Computed values

Li$_{3}$CuMgBeAl$_{4}$Se$_{2}$S$_{8}$ (space group P1) was studied in r2SCAN meta-GGA, where its heat of formation equals -1.29 eV per atom. Within r2SCANh, Ca7PtTa16O48 (space group I4/mmm) is found to have a heat of formation of -3.13 eV per atom. Mg$_{2}$CdF$_{6}$ (space group Pbcn) was studied in r2SCAN+rVV10, where its heat of formation equals -3.40 eV per atom. CaIn2TeSe6 (space group C2/m) was studied in r2SCAN+rVV10, where its heat of formation equals -0.77 eV per atom. Within r2SCAN meta-GGA, Sr$_{4}$Sn$_{2}$MoO$_{10}$ (space group P2$_{1}$/c) is found to have a heat of formation of -2.58 eV per atom. SrAg4PdAl4Si4O18 (space group I41/amd) was studied in r2SCAN meta-GGA, where its heat of formation equals -2.30 eV per atom. Mn$_{2}$Fe$_{3}$Zn (space group P4/mmm) was studied in r2SCAN meta-GGA, where its heat of formation equals 0.02 eV per atom. Au$_{2}$InAl$_{2}$Sn (space group Cmc2$_{1}$) was studied in r2SCAN meta-GGA, where its heat of formation equals -0.28 eV per atom. Within r2SCAN+rVV10, BaSb2Te4 (space group C2/m) is found to have a heat of formation of -0.63 eV per atom. Bi5Nb3O16 (space group P2) was studied in r2SCAN meta-GGA, where its heat of formation equals -2.00 eV per atom. Within r2SCAN meta-GGA, dititanium nitride (space group Fd-3m) is found to have a heat of formation of -1.37 eV per atom. Experiment gives Ti2N (P42/mnm) a formation enthalpy of -397.4 kJ/mol, or -1.373 eV/atom (handbook value quoted as experimental). Sc$_{3}$Ti$_{3}$BTe$_{2}$ (space group P-62m) was studied in r2SCAN meta-GGA, where its heat of formation equals -0.76 eV per atom. In(SeO$_{4}$)(OH) (space group Pnma) was studied in r2SCAN meta-GGA, where its heat of formation equals -1.14 eV per atom. NaNi$_{34}$Zn$_{23}$GaGe$_{5}$ (space group Cmmm) was studied in r2SCAN meta-GGA, where its heat of formation equals -0.21 eV per atom. Within r2SCAN meta-GGA, TaWGaB$_{2}$ (space group Pmmn) is found to have a heat of formation of -0.45 eV per atom. Within r2SCAN meta-GGA, Sc$_{3}$Se$_{4}$ (space group I4/mmm) is found to have a heat of formation of -1.91 eV per atom.